We ran PBEsol on AgLiCl2 [P4/mmm] and found that its density is 4.050 g/cm³, its mean distance to the nearest neighbour is 2.670 Å, its mean distance from Ag to its 6 nearest neighbours is 2.670 Å and its mean distance from Li to its 6 nearest neighbours is 2.670 Å.

We ran SevenNet-0 (machine-learned potential) on K2O6BrCl [R3m] and found that its shear modulus (Hill average) is 4.40 GPa, its Young's modulus (Hill average) is 11.86 GPa, its elastic constant C11 is 26.11 GPa, its elastic constant C12 is 15.38 GPa, its elastic constant C13 is 8.81 GPa and its elastic constant C33 is 12.04 GPa.

When gamma-CuTi-type AgZr (at a pressure of 6 GPa) is calculated with optB88-vdW, the density of states within about 0.2 eV of the Fermi level is 0.544 states/eV per atom and the mean Fermi velocity is 5.172 10⁵ m/s.

We ran PBEsol on CdAg2Au [P-3m1] and found that its density is 12.54 g/cm³, its mean distance to the nearest neighbour is 2.889 Å, its lattice constant a is 2.914 Å, its lattice constant c is 9.457 Å and its mean distance from the Cd site to its 12 nearest neighbours is 2.919 Å.

We ran PBEsol on HSE06 bands + SOC on AlB2N2P [I-4m2] (-2.4% equibiaxial strain in (001)) and found that its electron mobility at 300 K (mean over directions) is 684.5 cm²/(V s), its electron mobility at 300 K (in the strained plane, on average) is 926.4 cm²/(V s), its electron mobility at 300 K (normal to the strained plane) is 200.6 cm²/(V s), its hole mobility at 300 K (mean over directions) is 198.0 cm²/(V s), its hole mobility at 300 K (in the strained plane, on average) is 258.5 cm²/(V s) and its hole mobility at 300 K (normal to the strained plane) is 76.93 cm²/(V s).

When TaC2 [P6/mmm] (keeping the TaB2 lattice) is calculated with TPSS, the density of states within about 0.2 eV of the Fermi level is 0.466 states/eV per atom and the mean Fermi velocity is 8.067 10⁵ m/s.

When MgLiN (alloy, Fm-3m) is measured, the band gap is 3.2 eV (photoacoustic spectroscopy). We ran LDA on half-Heusler MgLiN and found that its calculated band gap is 2.5 eV.

In the lab, Ga0.5In0.5N (alloy, wurtzite, P63mc) shows a band gap of 1.75 eV (film, 295 K, optical absorption). We ran PBE on ordered Ga0.5In0.5N [R-3m] (keeping the ScInN2 lattice) (remark: doubtful: the gap is so narrow that the bands may be crossed or inverted) and found that its calculated smallest direct gap is 0.394 eV.

We ran PBE on TiNbN2 [P-6m2] (remark: doubtful: it includes the strain energy of another functional's geometry) and found that its formation energy is -1.4 eV per atom.

We ran rSCAN on Ru [Fm-3m] and found that its density of states within about 0.4 eV of the Fermi level is 1.031 states/eV per atom.

In the lab, Pt3In (Pm-3m) shows a volume of 15.86 Å³/atom (diffraction). When L12 Pt3In [Pm-3m] is calculated with PET-MAD-S 1.6 (machine-learned potential), the volume is 16 Å³ per atom.

In experiments on NbP (I41md) at ambient pressure, the highest zone-centre phonon is 391 cm⁻¹ (single crystal, Raman at room temperature). When NbP [I41md] (at a pressure of 3 GPa) is calculated with PET-OMAD-S (machine-learned potential) (remark: without LO-TO splitting), the highest zone-center phonon frequency is 386 cm⁻¹.

We ran PBEsol on NaNCO [R3m] (remark: without LO-TO splitting) and found that its highest zone-center phonon frequency is 2268 cm⁻¹.

When Nb2CS MAX phase is calculated with r2SCAN, the formation energy is -1.0 eV per atom.

When inverse perovskite InLa3N is calculated with PBEsol (remark: without LO-TO splitting), the highest zone-center phonon frequency is 313 cm⁻¹.

We ran HSE06 on AlSc2N3 [P-3m1] and found that its calculated band gap is 1.4 eV.